* Au4In2Sn3BiSb2 (space group I-42m): r2SCAN mean density of states in a window of roughly ±0.4 eV centred on E_F 0.408 states/eV per atom
* orthorhombic Cu2CoSiSe4 (space group Fmm2, #42): OFR2 (remark: doubtful: it includes the strain energy of another functional's geometry) ΔH_f -0.3 eV per atom
* monoclinic Hg4Mg2SeTe5 (space group Cm, #8): r2SCAN mass density 6.438 g/cm^3, ⟨d_NN⟩ 2.767 angstrom, unit cell dimension a 15.11 angstrom, b-axis length 4.583 angstrom, length of lattice vector c 12.88 angstrom, conventional unit cell angle β 115.0 °
* L12 Fe3Ga: HSEsol cell volume per atom 12 A^3/atom [experiment: volume = 12.67 Å³/atom (diffraction)]
* trigonal BaMgAu2Zn2 (space group P-3m1, #164), on the lattice of BaMgAu2Al2: r2SCAN (remark: doubtful) intraband plasma frequency ω_p (E ∥ c) 1.859 eV, ρλ along the c-axis 63.16 10⁻¹⁶ Ω m²
* orthorhombic MnPt (space group Pmma, #51): LDA (VWN) mean density of states in a window of roughly ±0.4 eV centred on E_F 0.630 states/eV per atom, largest atomic spin magnetic moment 3.443 Bohr magnetons [experiment: MnPt (tetragonal, P4/mmm): ordered moment = 4.3 μB (for Mn, 290 K)]
* tetragonal MgTi2Pt3 (space group P4/mmm, #123): r2SCAN cell volume per atom 15 A^3/atom
* zinc blende SiGe, +1.5% uniaxial strain along [110]: PBE0 theoretical E_gap 1.6 eV [experiment: Si0.5Ge0.5 (alloy, amorphous): optical gap = 1.43 eV (film, hydrogenated a-Si,Ge:H, about 50 at.% Ge, magnetron sputtered, Tauc plot)]
* trigonal Sn4SSe7 (space group P3m1, #156): rVV10 cell volume per atom 27 A^3/atom
* Ca4GaSn (space group P4/mmm): PBEsol cell volume per atom 33 A^3/atom
* tetragonal ZnGaAlO4 (space group I-4, #82): r2SCAN+D3(BJ) theoretical E_gap 3.4 eV
* AgCuAl2 (space group R3m): revTPSS cell volume per atom 15 A^3/atom
* rhombohedral La2PdZnO6 (space group R-3, #148): PBEsol theoretical direct band gap 1.485 eV
* TiW2NbC2 (space group Pm): PBEsol cell volume per atom 13 A^3/atom
* tetragonal MgHgS2 (space group I4_1/amd, #141): BEEF-vdW lowest zone-center optical phonon frequency (negative if imaginary) 41.94 cm⁻¹
* tetragonal Ta2Sn (space group I4/mmm, #139): r2SCAN mean density of states in a window of roughly ±0.2 eV centred on E_F 0.389 states/eV per atom, average band velocity magnitude at E_F 5.454 10⁵ m/s, VRH shear modulus G 90.14 GPa, E_VRH 231.2 GPa, elastic tensor component C11 260.0 GPa, elastic tensor component C12 145.6 GPa